| formula | symmetry | observed | theory | remark | result |
|---|---|---|---|---|---|
| C6H6AgNO4 | P21/c | - | r2SCAN+rVV10 | - | number of electrons in occupied 2p states per N atom 2.1; occupied N 2p band center relative to the valence band maximum -7.12 eV; number of electrons in occupied 1s states per H atom 0.5; occupied H 1s band center relative to the valence band maximum -6.60 eV |
| Sr3Mg3Ga2 | Pnma | - | r²SCAN | - | number of electrons in occupied 4s states per Ga atom 1.7; band center ε_4s − EF of occupied Ga states -5.87 eV; number of electrons in occupied 4p states per Ga atom 3.7; band center ε_4p − EF of occupied Ga states -1.44 eV |
| Li5CrF8 | Cmmm | - | r2SCAN+U | - | electron DOS mass mde 6.5 m0; effective conduction band density of states (300 K) 4.1e+20 per cm³; spacing of the two lowest conduction bands in the spin channel of the CBM 0.02 eV; E_CBM(opposite spin) − E_CBM 0.67 eV; valence-band hole effective mass 36 m0; density-of-states mass md* for holes 20 m0 |
| MgZr2Al | P4/mmm | - | r²SCAN | - | Bader partial charge averaged over Mg sites 1.18 e; Bader partial charge averaged over Zr sites -0.13 e; Bader partial charge averaged over Al sites -0.84 e |
| ZnGa3 | Cmmm | - | r²SCAN | metallic, and in good metals electrons carry most of the heat | B/G 8.98; longitudinal elastic wave velocity (vl) 3.29 km/s; transverse elastic wave velocity vt 1.03 km/s; mean acoustic wave velocity 1.17 km/s; T_Debye 136 K; theoretical minimum κL 0.45 W m⁻¹ K⁻¹ |
| In2(HPO3)3 | P63/m | - | r²SCAN | - | E_form -1.79 eV atom⁻¹ |
| HfFeIr4Zn2 | P4/mmm | - | r²SCAN | - | Hf magnetic moment -0.05 Bohr magnetons; Fe magnetic moment 3.40 Bohr magnetons; Ir magnetic moment 0.26 Bohr magnetons |
| MgPd2Sn | P4/mmm | - | r²SCAN | - | electric field gradient Vzz at Mg -0.88 ×10²¹ V/m²; η of the EFG at Mg 0.00; magnitude of CQ(Mg) 4.23 MHz; highest Mg NQR frequency 1.27 MHz; electric field gradient Vzz at Pd 2.95 ×10²¹ V/m²; η of the EFG at Pd 0.40 |
| Ag8P | I4/mmm | - | r²SCAN | - | real part of the dielectric constant at a wavelength of 633 nm -14; dielectric loss factor ε″ at 633 nm wavelength 13 |
| Cs2Ac2PaS6 | C2/m | - | r2SCAN+rVV10 | - | minimum protactinium–sulfur bond distance d_min 2.75 Å; minimum actinium–sulfur bond distance d_min 2.98 Å; minimum cesium–sulfur bond distance d_min 3.53 Å |
| CsSnSe3 | P-1 | - | r2SCAN+rVV10 shifted to the HSE06 gap | - | 589 nm refractive index along an indicatrix axis inclined at 4° to b 2.39; refractive index at 589 nm for light polarized at 16° to a 2.82; refractive index at 589 nm approximately along c* 3.03 |
| BiAlSbO6 | P-31c | - | r²SCAN | - | bismuth 6s density of states at the Fermi energy per eV per bismuth atom 0.49; bismuth 6p density of states at the Fermi energy per eV per bismuth atom 0.016; aluminum 3p density of states at the Fermi energy per eV per aluminum atom 0.017; antimony 5s density of states at the Fermi energy per eV per antimony atom 0.006; antimony 5p density of states at the Fermi energy per eV per antimony atom 0.019; oxygen 2p density of states at the Fermi energy per eV per oxygen atom 0.24 |
| LaYRhCu | Amm2 | - | r²SCAN | - | interband ε2 at 0.5 eV 61; interband ε2 at 0.75 eV 49; interband ε2 at 1 eV 30; interband ε2 at 1.25 eV 21; interband ε2 at 1.5 eV 19; interband ε2 at 2 eV 18 |
| NiPd3Zn12 | P4/mmm | - | r²SCAN | - | modulus of rigidity (G) 40.3 GPa; Young's modulus E 110 GPa; Poisson's ratio 0.36; volumetric mass density 8.91 g/cm^3; bulk modulus B 132 GPa; universal anisotropy index A^U 3.0 |
| Sc4PS4 | I4/m | - | r²SCAN | - | unscreened plasma frequency 2.96 eV; root-mean-square Fermi velocity 4.95 ×10⁵ m/s; ρλ 28.4 ×10⁻¹⁶ Ω m²; lowest plasma frequency ωp 2.89 eV; largest principal plasma frequency 3.08 eV; electrical resistivity times electron mean free path (ρ·λ) for transport along the best axis 26.8 ×10⁻¹⁶ Ω m² |
| ZnGaPS | R3m | - | r²SCAN | - | electric field gradient Vzz at Zn -3.59 ×10²¹ V/m²; η of the EFG at Zn 0.00; magnitude of CQ(Zn) 10.6 MHz; highest Zn NQR frequency 3.18 MHz; electric field gradient Vzz at Ga 6.48 ×10²¹ V/m²; η of the EFG at Ga 0.00 |
| Pd6CuSn | P4/mmm | - | r²SCAN | - | electric field gradient Vzz at Cu 0.22 ×10²¹ V/m²; η of the EFG at Cu 0.00; magnitude of CQ(Cu) 1.17 MHz; highest Cu NQR frequency 0.584 MHz; electric field gradient Vzz at Sn -2.56 ×10²¹ V/m²; η of the EFG at Sn 0.00 |
| CrCo5 | Amm2 | - | r²SCAN | - | minimum Co–Co interatomic distance 2.45 Å; minimum chromium–cobalt bond distance d_min 2.47 Å |
| NaCo2TeO6 | R3 | - | r2SCAN+U | - | magnetisation μ0M 0.32 T |
| Sr2UAmO6 | P21/c | - | HSE | - | calculated bandgap energy 2.89 eV |
| antifluorite K2Te | - | - | r2SCAN+rVV10 | - | 11 component of the elastic stiffness tensor in Voigt notation 24.6 GPa; 12 component of the elastic stiffness tensor in Voigt notation 10.4 GPa; 44 component of the elastic stiffness tensor in Voigt notation 6.9 GPa |
| Ti8Mo2Rh | C2/m | - | r²SCAN | - | E_form -0.20 eV atom⁻¹ |
| ordered Mg0.5Zn1.5IrSi | P3m1 | - | r²SCAN | - | interband ε2 at 0.5 eV 9.8; interband ε2 at 0.75 eV 13; interband ε2 at 1 eV 6.7; interband ε2 at 1.25 eV 7.3; interband ε2 at 1.5 eV 9.5; interband ε2 at 2 eV 11 |
| WSCl4 | P-1 | volume 26.27 Å³/atom (diffraction) | r2SCAN+U+rVV10 | - | mean atomic volume 25.6 Å³/atom |